- GaSe, sheet: DFT (PBEsol) lattice constant a 3.755 Å, height between the outermost atoms 4.809 Å
- NaSi (space group C2/c, no. 15): DFT (PBEsol) lattice constant a 11.95 Å, lattice constant b 6.410 Å, lattice constant c 10.93 Å [measured: a = 12.154, b = 6.545, c = 11.132 Å (293 K, X-ray diffraction, on the paper's own axes)]
- AgGaBr₄ (space group C2/m, no. 12), nanosheet, layer number N = 1: PBE+D3(BJ) (remark: doubtful) electron effective mass 0.67 m_e
- K₂ClBr (space group R3̄m, no. 166): r2SCAN meta-GGA theoretical smallest direct gap 5.285 eV
- PbSnSTe (space group R3m, no. 160), (112̄0) surface, t_film = 4.3 Å: r²SCAN+rVV10 theoretical band gap 1.42 eV
- NbMn (space group Cmmm, no. 65), (010) surface, t_film = 11.1 Å: DFT (PBEsol) surface energy 2.25 J/m2
- HfNb3O8 (space group R-3m): DFT (PBEsol) density of states within about 0.4 eV of the Fermi level 0.559 states/eV per atom
- ScYO₃ (space group Cm, no. 8): r2SCAN meta-GGA (remark: doubtful) hole mass (harmonic mean over directions) 1.383 m_e
- body-centered tetragonal C, (101) surface, 8.6 Å thick hydrogen-passivated film: PET-MAD-S 1.6+D3(BJ) (machine-learned potential) surface energy relative to the bulk and H2 molecules -0.397 J/m²
- BaBiO₂Cl (space group Cmcm, no. 63), (100) surface, t_film = 11.6 Å: PBEsol+D3(BJ) (remark: doubtful: it includes the strain energy of another functional's geometry) surface energy 1.20 J/m2
- MoCSi (space group I4mm, no. 107), aluminum replacing carbon (Al_C), 1/9 substitution: r2SCAN meta-GGA density of states within about 0.4 eV of the Fermi level 0.503 states/eV per atom
- MnCoPt₃Ni₃ (space group P4̄m2, no. 115), neutral carbon interstitial (Cᵢ), 32-atom simulation cell: DFT-LDA density of states within about 0.4 eV of the Fermi level 1.270 states/eV per atom, spin polarisation near the Fermi level 39.22 %, largest spin moment on one atom 2.852 μB
- B2 NiAl, neutral aluminum vacancy defect (Vac_Al), 32-atom simulation cell: DFT-LDA density of states within about 0.4 eV of the Fermi level 0.469 states/eV per atom
- MoCrAl (space group I4mm, no. 107), (110) surface, t_film = 10.8 Å: DFT (PBEsol) (remark: doubtful) theoretical band gap 0.00 eV
- TaWMo2S8 (space group Pmm2), neutral Ta-on-Mo antisite (site 1 of 2), 24-atom cell, from the pure elements: MACE-MPA-0 (machine-learned potential) (remark: doubtful: it includes the strain energy of another functional's geometry) formation energy -0.42 eV
- WSSe (space group R3m, no. 160): PET-OMat-S (machine-learned potential) (remark: doubtful: it includes the strain energy of another functional's geometry) formation energy -0.65 eV/atom
- FeNiHf₂O₆ (space group R3, no. 146): DFT (PBEsol) (remark: doubtful) formation energy -2.39 eV/atom
- GaAlN2 (space group P3m1), (11-20) surface, 6.3 Å film: DFT (PBEsol) ionization potential 5.91 eV
- AsSbCl₃I₃ (space group P3, no. 143), nanosheet, 2L: DFT-LDA theoretical band gap 2.30 eV
- Ti₃Cu₂Al (space group Pmmn, no. 59): EAM (force field) (remark: doubtful: it relaxed to a cell whose proportions differ from the given one's by over 8%) volume 15.6 Å³/atom
- B6As (space group R-3m), Te substituting for As, 1 in 4: MACE-MPA-0 (machine-learned potential) substitution energy 1.42 eV
- PdAu (space group R3̄m, no. 166): PET-OMat-S (machine-learned potential) formation energy -0.08 eV/atom
- chalcopyrite LiInSe₂ (space group I4̄2d, no. 122), (110) surface, t_film = 6.3 Å: DFT (PBEsol) electron affinity 3.93 eV
- Sc2CO (space group R-3m), neutral Sc vacancy, 28-atom cell: r2SCAN meta-GGA density of states within about 0.4 eV of the Fermi level 0.315 states/eV per atom
- SrCu3Sn4O12 (space group Im-3): PBEsol+U largest spin moment on one atom 0.722 μB
- Cd2SSe (space group P4/mmm): DFT-LDA formation energy -0.51 eV/atom
- SnGe (space group F4̄3m, no. 216), (110) surface, 6.5 Å thick hydrogen-passivated film: DFT (PBE) electron affinity 3.85 eV
- CsI (space group Fm3̄m, no. 225), (001) surface, t_film = 7.8 Å: r2SCAN meta-GGA surface energy 0.08 J/m2
- In₃GaSe₄ (space group Pm, no. 6): PBE+D3(BJ) formation energy -0.49 eV/atom
- YCuAs₂ (space group P4/nmm, no. 129), tin replacing arsenic (Sn_As) (8-fold site), 1/16 substitution: DFT (PBEsol) density of states within about 0.4 eV of the Fermi level 0.226 states/eV per atom
- TiPtSi2 (space group Pmn21), (100) surface, 7.1 Å film: DFT-LDA density of states within about 0.2 eV of the Fermi level 0.627 states/eV per atom
- Ga4AlSb5 (space group R3m), (11-20) surface, 6.6 Å film: DFT (PBE) mean distance to the nearest neighbour 2.688 Å, distance between the film's outermost nuclei 4.930 Å, shortest distance between two atoms 2.674 Å